Computed values

According to DFT-PBEsol, the (001) surface of Si (C2/m) (4.7 Å film, hydrogen-capped) has an electron affinity of 3.48 eV.

At the DFT-PBE level, the Pb_Al defect in Cu2InAlO4 (P-3m1) (substituted fraction x = 1/4) (remark: doubtful) shows a net spin moment of the cell of 0.124 μB and a largest spin moment on one atom of 0.016 μB.

At the DFT-PBEsol level, cristobalite-type BAsO4 (I-4) shows a lattice constant a of 4.522 Å and a lattice constant c of 6.809 Å. Measurements on it find a = 4.466, c = 6.814 Å (diffraction).

At the DFT-PBE level, Ni3AgAl6 (P-3m1) shows a volume of 14.9 Å³ per atom.